Computed values

formula  symmetry  system  observed  functional  result
Co  Fm-3m  -  Young's modulus = 199.7 GPa (β (fcc), 298 K), C11 = 225 GPa (298 K), C12 = 160 GPa (298 K), C44 = 92 GPa (298 K), Poisson's ratio = 0.337 (β (fcc), 298 K); Co (P63/mmc): shear modulus = 77.47 GPa (polycrystal, averaged literature data, extrapolated to 0 K with empirical linear temperature law)  EAM (force field)  Hill shear modulus 59.92 GPa; VRH Young's modulus 161.4 GPa; elastic stiffness constant C11 213.5 GPa; elastic stiffness constant C12 157.4 GPa; elastic stiffness constant C44 99.07 GPa; polycrystalline Poisson's ratio ν (Hill average) 0.347
body-centered cubic Nb  -  -  shear modulus = 37.2 GPa (293 K, isotropic aggregate), Young's modulus = 103 GPa, C11 = 246.2 GPa (bcc, 298 K), C12 = 134.5 GPa (bcc, single crystal, 300 K, adiabatic), C44 = 28.73 GPa (bcc, single crystal, 300 K), Poisson's ratio = 0.38 (bcc, 293 K)  PET-MAD-S 1.6 (machine-learned potential)  Hill shear modulus 7.86 GPa; VRH Young's modulus 23.01 GPa; elastic stiffness constant C11 142.6 GPa; elastic stiffness constant C12 88.74 GPa; elastic stiffness constant C44 2.27 GPa; polycrystalline Poisson's ratio ν (Hill average) 0.464
wurtzite GaAs  P63mc  -  GaAs (F-43m): shear modulus = 46.6 GPa, Young's modulus = 116 GPa; GaAs (sphalerite, F-43m): Poisson's ratio = 0.29, Knoop hardness = 7.5 GPa (single crystal, 25 g load, varies with orientation)  DFT-LDA  Hill shear modulus 45.35 GPa; VRH Young's modulus 112.8 GPa; total energy per atom referenced to the zinc-blende (B3) structure 12.37 meV atom⁻¹; polycrystalline Poisson's ratio ν (Hill average) 0.244; Vickers hardness (empirical model) 6.848 GPa
ordered Zn0.25Cd0.75Se  P-43m  -  -  WC  Hill shear modulus 17.62 GPa; VRH Young's modulus 48.03 GPa; elastic stiffness constant C11 72.24 GPa; elastic stiffness constant C12 51.46 GPa; elastic stiffness constant C44 25.10 GPa
In4Al2P3As3  Pmm2  -  -  PET-OMat-S (machine-learned potential)  Hill shear modulus 32.25 GPa; VRH Young's modulus 81.97 GPa
Ti2HfCN2  P3m1  -  -  MACE-MPA-0 (machine-learned potential)  Hill shear modulus 174.6 GPa; VRH Young's modulus 432.1 GPa; elastic stiffness constant C11 504.9 GPa; elastic stiffness constant C12 158.1 GPa; elastic stiffness constant C13 165.9 GPa; elastic stiffness constant C33 480.8 GPa
CdCO3  R-3c  same cell size and shape as MnCO3  -  DFT (PBE)  Hill shear modulus 35.90 GPa; VRH Young's modulus 100.4 GPa; elastic stiffness constant C11 269.9 GPa; elastic stiffness constant C12 167.5 GPa; elastic stiffness constant C13 145.5 GPa
Sc2YN3  C2/m  -  -  PET-MAD-S 1.6 (machine-learned potential)  Hill shear modulus 140.3 GPa; VRH Young's modulus 328.9 GPa
RuFe3Si4  R3  -  -  DFT (PBEsol)  Hill shear modulus 133.7 GPa; VRH Young's modulus 337.2 GPa; elastic stiffness constant C11 412.6 GPa; elastic stiffness constant C12 142.8 GPa; elastic stiffness constant C13 140.5 GPa; elastic stiffness constant C33 445.8 GPa
PtNi3GeSi3  Pm  -  -  MACE-MPA-0 (machine-learned potential)  Hill shear modulus 68.21 GPa; VRH Young's modulus 179.1 GPa; polycrystalline Poisson's ratio ν (Hill average) 0.312; polycrystalline P-wave velocity 5.510 km s⁻¹; transverse elastic wave velocity in the polycrystal 2.877 km s⁻¹; Debye temperature from elastic constants 404.5 K
NbMoN2  P-6m2  -  -  PET-OMAD-S (machine-learned potential)  Hill shear modulus 198.8 GPa; VRH Young's modulus 496.3 GPa; elastic stiffness constant C11 510.5 GPa; elastic stiffness constant C12 211.8 GPa; elastic stiffness constant C13 205.0 GPa; elastic stiffness constant C33 720.9 GPa
In2AlP2As  I-4m2  -  -  r2SCAN meta-GGA  Hill shear modulus 36.63 GPa; VRH Young's modulus 93.98 GPa; elastic stiffness constant C11 131.0 GPa; elastic stiffness constant C12 32.03 GPa; elastic stiffness constant C13 55.43 GPa